Calculated properties

tetragonal Au3 Sb1 Se4 in I-42m
functional: HISS
calculated VBM–CBM gap: 0.0 eV

GaSiP in R3m
functional: hybrid DFT (HSE06)
calculated VBM–CBM gap: 1.7 eV

orthorhombic I1 O3 Rb1 in Pmn21
functional: DFT (r2SCAN)
calculated VBM–CBM gap: 3.1 eV
observed: I1 O3 Rb1 (R3m): optical gap = 4.0 eV (at an unstated temperature)

half-Heusler HfPtGe, (111) in-plane biaxial strain of +0.8%
functional: hybrid DFT (HSE06)
calculated VBM–CBM gap: 1.4 eV